Simulation summary

| compound | symmetry | system | expt. | method | remark | volume [Å³ per atom] |
|---|---|---|---|---|---|---|
| zinc-blende CdSe | F-43m | - | CdSe (P63mc): volume = 28.05 Å³/atom (diffraction) | DFT (LDA) | - | 27.1 |
| rock-salt TiN | Fm-3m | at 2.5 GPa | TiN (Fm-3m) at ambient pressure: volume = 9.49 Å³/atom (diffraction) | GFN1-xTB (tight binding) | - | 9.1 |
| ordered In0.5Al0.5N | R3m, rhombohedral | - | - | PET-OMAD-S (machine-learned potential) | - | 12.9 |
| cubic AlP | - | +2% biaxial strain in the (001) plane | - | MACE-MPA-0 (machine-learned potential) | - | 21.0 |
| tetragonal TiPbO3 | P4mm, tetragonal | +0.8% biaxial strain in the (001) plane | unstrained TiPbO3 (P4mm): volume = 12.63 Å³/atom (diffraction) | SevenNet-0 (machine-learned potential) | doubtful: it relaxed to a cell whose proportions differ from the given one's by over 8% | 14.2 |
| Pb2BaP2 | P-3m1, trigonal | - | - | DFT (LDA) | - | 28.9 |
| rutile-type OsO2 | - | at 7.5 GPa | OsO2 (P42/mnm) at ambient pressure: volume = 10.75 Å³/atom (diffraction) | PET-OMAD-S (machine-learned potential) | - | 10.3 |
| tetragonal InTlSe2 | I4/mcm, tetragonal | - | volume = 27.77 Å³/atom (diffraction) | DFT (LDA) | - | 26.4 |
| GaAs | - | - | volume = 22.59 Å³/atom (diffraction) | DFT-r2SCAN | - | 22.8 |
| V | Im-3m | - | volume = 13.78 Å³/atom (diffraction) | SCAN | - | 13.1 |
| Rh2CaP2 | I4/mmm, tetragonal | - | - | vdW-DF-cx | - | 15.7 |
| wurtzite ZnO | P63mc | +1.5% biaxial strain in the (0001) plane | unstrained ZnO (P63mc): volume = 11.80 Å³/atom (diffraction) | DFT (LDA) | - | 11.5 |
| Al2PN | P-4m2 | - | - | r2SCAN+rVV10 | - | 14.7 |
| InN | - | -1.5% biaxial strain in the (0001) plane | unstrained InN (P63mc): volume = 15.39 Å³/atom (diffraction) | GFN1-xTB (tight binding) | - | 17.1 |
| AlBaGe | P-6m2, hexagonal | - | - | PBE+D3(BJ) | - | 28.2 |
| Li2GeN2 | I4/mmm, tetragonal | - | - | DFT-PBEsol | - | 14.4 |